First-principles data

| Formula | Space group | Case | Functional | C13 [GPa] | C33 [GPa] | C44 [GPa] | Poisson's ratio (Voigt–Reuss–Hill average) | Polycrystalline longitudinal sound velocity [km s⁻¹] | S-wave velocity of the polycrystalline material [km s⁻¹] | measured |
|---|---|---|---|---|---|---|---|---|---|---|
| SrLa₂TiO₆ | R-3, #148 | - | GGA-PBEsol | 41.15 | 169.5 | 35.24 | 0.301 | 5.358 | 2.858 | - |
| δ′-NbN | P63/mmc | at 5 GPa | r2SCAN meta-GGA | 180.4 | 698.9 | 223.3 | 0.241 | 8.785 | 5.133 | NbN (hexagonal epsilon-NbN, P63/mmc) at ambient pressure: Poisson's ratio 0.272 (ceramic, 300 K, ultrasonic interferometry), longitudinal speed of sound 8.77 km/s (ceramic, 300 K, ultrasonic interferometry), transverse speed of sound 4.91 km/s (ceramic, 300 K, ultrasonic interferometry) |